DFT results

AuInSn (P4mm) (at 4 GPa) was studied in r2SCAN, where its electronic density of states near the Fermi level (within about 0.2 eV) equals 0.391 states/eV per atom.
Within WC, CrS (P63/mmc) (under biaxial strain of +2.4% in the (0001) plane) is found to have an electronic density of states near the Fermi level (within about 0.2 eV) of 0.739 states/eV per atom, a ⟨vF⟩ of 3.054 10⁵ m/s and a largest on-site spin moment of 2.453 Bohr magnetons. As measured, unstrained CrS (C2/c) has an ordered moment of 3.4 μB (for Cr, 77 K).
Within AM05, AgCu3Ga3 (I4mm) (lattice parameters set to AgCu3Al3 values) (remark: doubtful) is found to have an electronic density of states near the Fermi level (within about 0.2 eV) of 0.277 states/eV per atom.
Ni2AuSn4 (R-3m) (at p = 16 GPa) was studied in PBEsol, where its electronic density of states near the Fermi level (within about 0.2 eV) equals 0.285 states/eV per atom.
Ta2Nb3Ti2 (R-3m) (lattice parameters set to Ta2W3Ti2 values) was studied in HSE06, where its electronic density of states near the Fermi level (within about 0.2 eV) equals 1.259 states/eV per atom.
Heusler TiCo2Sn (under biaxial strain of +1.5% in the (110) plane) was studied in LDA, where its electronic density of states near the Fermi level (within about 0.2 eV) equals 0.900 states/eV per atom, its ⟨vF⟩ equals 1.876 10⁵ m/s, its spin polarisation near the Fermi level equals -15.90 % and its largest on-site spin moment equals 0.758 Bohr magnetons. In the lab, unstrained TiCo2Sn (Fm-3m) shows an ordered moment of 1.03 μB (for Co, Moment per Co).
Within LDA, CuNiCl3I (P1) (remark: not the ground state) is found to have an electronic density of states near the Fermi level (within about 0.2 eV) of 0.815 states/eV per atom, a spin polarisation near the Fermi level of -31.39 % and a largest on-site spin moment of 1.347 Bohr magnetons.
Within LAK, TiCoSi (P-62m) is found to have an electronic density of states near the Fermi level (within about 0.2 eV) of 0.626 states/eV per atom.
Ti4VSn3 (I4/mmm) was studied in PBEsol, where its electronic density of states near the Fermi level (within about 0.2 eV) equals 0.782 states/eV per atom, its spin polarisation near the Fermi level equals 2.92 %, its G_Hill equals 40.71 GPa, its E_Hill equals 109.7 GPa, its elastic tensor component C11 equals 146.4 GPa and its elastic tensor component C12 equals 128.1 GPa.
Mg2ScO4 (I4/mmm) was studied in PBEsol, where its electronic density of states near the Fermi level (within about 0.2 eV) equals 0.759 states/eV per atom.
ZnPd2Ag (Fm-3m) was studied in OFR2, where its electronic density of states near the Fermi level (within about 0.2 eV) equals 0.191 states/eV per atom and its ⟨vF⟩ equals 9.369 10⁵ m/s.
Within r2SCAN, Cu4Zn5 (I4/mmm) (-1% biaxial strain in the (001) plane) is found to have an electronic density of states near the Fermi level (within about 0.2 eV) of 0.206 states/eV per atom and an average of the two in-plane principal stresses (tension taken as positive) of -0.426 GPa.
Zr3NiO (Cmcm) (under biaxial strain of +1.5% in the (010) plane) was studied in PBEsol (remark: doubtful: the average over energy may be far from the value at the Fermi level itself, and can even change the other way), where its electronic density of states near the Fermi level (within about 0.2 eV) equals 0.676 states/eV per atom.
Ni3Te4 (R-3m) was studied in PBEsol, where its electronic density of states near the Fermi level (within about 0.2 eV) equals 0.703 states/eV per atom.
Within PBEsol, In4AlN3As2 (Cm) (+2% uniaxial strain along [010]) is found to have an electronic density of states near the Fermi level (within about 0.2 eV) of 0.072 states/eV per atom, an energy relative to the unstrained structure of 1.989 meV atom⁻¹ and a uniaxial stress σ (positive in tension) of 1.817 GPa.
MnRu5 (Amm2) (lattice parameters set to MnFe5 values) was studied in BEEF-vdW, where its electronic density of states near the Fermi level (within about 0.2 eV) equals 0.645 states/eV per atom.
Within LDA, LaPd2 (Fd-3m) is found to have an electronic density of states near the Fermi level (within about 0.2 eV) of 0.503 states/eV per atom.
CaTlO3 (Pm-3m) was studied in optB88-vdW, where its electronic density of states near the Fermi level (within about 0.2 eV) equals 0.483 states/eV per atom, its G_Hill equals 34.46 GPa, its E_Hill equals 92.06 GPa, its elastic tensor component C11 equals 199.5 GPa, its elastic tensor component C12 equals 40.23 GPa and its elastic tensor component C44 equals 18.11 GPa.
WNi7 (P-6m2) was studied in LDA, where its electronic density of states near the Fermi level (within about 0.2 eV) equals 0.918 states/eV per atom.
ZrTiSe2Te2 (P3m1) (at p = 3 GPa) was studied in HSE06+D3(BJ), where its electronic density of states near the Fermi level (within about 0.2 eV) equals 0.167 states/eV per atom.
Ba2WMoO6 (Fm-3m) (at 10 GPa) was studied in OFR2, where its electronic density of states near the Fermi level (within about 0.2 eV) equals 0.382 states/eV per atom.
Within sX-LDA, AuCu (Pm-3m) is found to have an electronic density of states near the Fermi level (within about 0.2 eV) of 0.219 states/eV per atom and a ⟨vF⟩ of 15.56 10⁵ m/s.
Within LDA, WMoNi2 (P4/mmm) is found to have an electronic density of states near the Fermi level (within about 0.2 eV) of 1.020 states/eV per atom.
Within r2SCAN, γ-Cu3Sn (at p = 4 GPa) is found to have an electronic density of states near the Fermi level (within about 0.2 eV) of 0.197 states/eV per atom and a ⟨vF⟩ of 13.11 10⁵ m/s.
MoPt (Pmma) (-0.5% uniaxial strain along [100]) was studied in MS0, where its electronic density of states near the Fermi level (within about 0.2 eV) equals 0.600 states/eV per atom, its ⟨vF⟩ equals 4.190 10⁵ m/s, its energy relative to the unstrained structure equals 0.655 meV atom⁻¹ and its uniaxial stress σ (positive in tension) equals -2.796 GPa.
Within r2SCAN, Ti2AuAg (Pmma) is found to have an electronic density of states near the Fermi level (within about 0.2 eV) of 0.534 states/eV per atom.
Pt2NiAl3 (P-4m2) (at p = 12 GPa) was studied in HSE06, where its electronic density of states near the Fermi level (within about 0.2 eV) equals 0.338 states/eV per atom.
TiNb5NiPt (Pmm2) (under biaxial strain of +0.75% in the (100) plane) was studied in r2SCAN+SOC, where its electronic density of states near the Fermi level (within about 0.2 eV) equals 0.777 states/eV per atom.
Within vdW-DF-cx, Pd2Ni3In2 (C2/m) (+3% shear strain between [100] and [010]) is found to have an electronic density of states near the Fermi level (within about 0.2 eV) of 0.718 states/eV per atom.
SiC (P-4m2) (under biaxial strain of -0.5% in the (001) plane) was studied in r2SCAN, where its electronic density of states near the Fermi level (within about 0.2 eV) equals 0.233 states/eV per atom, its energy relative to the unstrained structure equals 0.412 meV atom⁻¹ and its average of the two in-plane principal stresses (tension taken as positive) equals -1.457 GPa.
Within r2SCAN+D3(BJ), TaV2S3Se3 (Cm) is found to have an electronic density of states near the Fermi level (within about 0.2 eV) of 0.185 states/eV per atom, a spin polarisation near the Fermi level of -52.04 % and a largest on-site spin moment of 1.241 Bohr magnetons.
Within PBEsol, Pd2AgCu2In (P-6m2) (at p = 16 GPa) is found to have an electronic density of states near the Fermi level (within about 0.2 eV) of 0.343 states/eV per atom.